{"formula": "Ca10Bi4O3", "sg": "I4/mmm", "xc": "r2SCAN+rVV10", "volume [Å³ per atom]": 24.1}
{"formula": "CaSb4Te7", "sg": "P-3m1", "xc": "HSE06+D3", "volume [Å³ per atom]": 30.6}
{"formula": "NaGe3P3", "sg": "Pmc21", "experiment": "volume 22.51 Å³/atom (93 K, diffraction)", "xc": "DFT-r2SCAN", "volume [Å³ per atom]": 22.8}
{"formula": "famatinite-type Cu3AsSe4", "xc": "r2SCAN+rVV10", "volume [Å³ per atom]": 21.1}
{"formula": "ZrSeS", "sg": "P-3m1", "xc": "rev-vdW-DF2", "volume [Å³ per atom]": 23.8}
{"formula": "ZrIrSi", "sg": "Pnma", "xc": "DFT-r2SCAN", "volume [Å³ per atom]": 16.0}
{"formula": "DyCl3", "sg": "Cmcm", "experiment": "volume 23.97 Å³/atom (diffraction)", "xc": "r2SCAN+rVV10", "volume [Å³ per atom]": 23.5}
{"formula": "BaNb2O3(AsO4)2", "sg": "R-3c", "xc": "DFT-HSE06", "volume [Å³ per atom]": 15.0}
{"formula": "Fe5(PO4)4", "sg": "P-1", "xc": "r2SCAN+U", "volume [Å³ per atom]": 11.7}
{"formula": "AcN", "sg": "Fm-3m", "xc": "DFT-r2SCAN", "volume [Å³ per atom]": 21.2}
{"formula": "MgP2", "sg": "Pna21", "xc": "r2SCAN+rVV10", "volume [Å³ per atom]": 22.9}
{"formula": "HfBi", "sg": "Cmcm", "xc": "vdW-DF-cx", "volume [Å³ per atom]": 24.0}
{"formula": "CaPt", "sg": "Cmcm", "xc": "DFT-r2SCAN", "volume [Å³ per atom]": 22.8}
{"formula": "Sr3(SH)4S", "sg": "P-3m1", "xc": "r2SCAN+rVV10", "volume [Å³ per atom]": 22.7}
{"formula": "Sc2Nb", "sg": "C2/m", "xc": "DFT-r2SCAN", "volume [Å³ per atom]": 21.9}
{"formula": "TiVGaN", "sg": "P-3m1", "xc": "DFT-r2SCAN", "volume [Å³ per atom]": 12.2}
{"formula": "BaGeS3", "sg": "P21/c", "xc": "DFT-r2SCAN", "volume [Å³ per atom]": 27.7}
{"formula": "MgPt2Zn4", "sg": "P42/mnm", "xc": "DFT-r2SCAN", "volume [Å³ per atom]": 15.8}
{"formula": "La4Cu", "sg": "C2/m", "xc": "DFT-r2SCAN", "volume [Å³ per atom]": 32.7}
{"formula": "Ba4Tm6O13", "sg": "Iba2", "xc": "DFT-r2SCAN", "volume [Å³ per atom]": 16.7}
{"formula": "NdZnAsO", "sg": "P4/nmm", "xc": "DFT-r2SCAN", "volume [Å³ per atom]": 18.4}
{"formula": "Sc4NiRh", "sg": "I422", "xc": "DFT-r2SCAN", "volume [Å³ per atom]": 19.5}
{"formula": "CaGeTe2", "sg": "R-3m", "xc": "optB86b-vdW", "volume [Å³ per atom]": 29.5}
{"formula": "Zr4Ru", "sg": "I4/m", "xc": "DFT-r2SCAN", "volume [Å³ per atom]": 20.7}